Calculated properties

DFT-r2SCAN gives TiZr2C3 in P-3m1, #164 an electrical resistivity of a square nanowire 8 nm wide at 300 K (r2SCAN, with any SOC correction) of 49.7 μΩ·cm, a r2SCAN Drude scattering time τ of electrons at 300 K, including any SOC correction of 23.6 fs, a phonon-limited resistivity at 77 K from the Ziman formula (r2SCAN, including any spin-orbit correction) of 0.87 μΩ·cm, a plasma frequency ωp (r²SCAN, with any spin-orbit correction) of 3.45 eV, a temperature coefficient of the phonon-limited resistivity at 300 K of 0.508 % per K and a ratio of worst-direction to best-direction resistivity in r2SCAN, after any SOC correction of 1.11.
r²SCAN+rVV10 gives the Pd5Te2 (010) surface in C2/m, #12 a WF of 4.83 eV.
DFT-r2SCAN predicts that boron suboxide (B6O) in R-3m, #166 has a mean atomic volume of 7.3 Å³ per atom. Measurements on it find a volume of 7.34 Å³/atom (diffraction).
a photodiode's simulation (drift-diffusion, with HSE06's gap and AMSET on r²SCAN's bands) gives AlInSeS2 in Cmc21, #36 a photodiode 3 dB bandwidth of 4.64 GHz, a bandwidth-efficiency product of 4.64 GHz, a saturation photocurrent density of 275.3 A/cm² and a quantum efficiency at a wavelength of 193 nm of 100 %.
r²SCAN+rVV10 gives gamma-tantalum oxynitride a shear modulus of 79 GPa and an E of 214 GPa.
strained cells' levels (r²SCAN, without spin-orbit coupling) predicts that GaCdSbS in Pmn21, #31 (temperature: 300, bands: hse06, carriers: holes, doping: 19) has a hole deformation potential Ξh of 3.0 eV.
rev-vdW-DF2 predicts that Al2TeSe2 in Cc, #9 has a D_calc of 4.17 g cm⁻³ and an energy above the lowest-energy combination of other phases of 40 meV per atom.
a fit to the RPA's screening (on r²SCAN's bands) gives magnesium tetraboride (MgB4) in Pnma, #62 a screening parameter of 1.37 Å⁻¹.
r²SCAN+U predicts that Cr4Mn5O12 in P-1, #2 (remark: the magnetic order is undecided) has a maximum local magnetic moment of 3.99 μ_B, a net magnetization of 0.20 T and an E(lowest non-FM order) − E(FM) of -23 meV per magnetic atom.
DFT-r2SCAN gives Ir2YO6 in P-31m, #162 a net magnetic moment μ of 0.00 μB/atom.
DFT-r2SCAN predicts that the Rh7Cr3 (051) surface in Amm2, #38 has an E_surf of 2.34 J/m2.
DFT-r2SCAN gives SnY3N2 in P63/mmc, #194 a net magnetic moment μ of 0.00 μB/atom.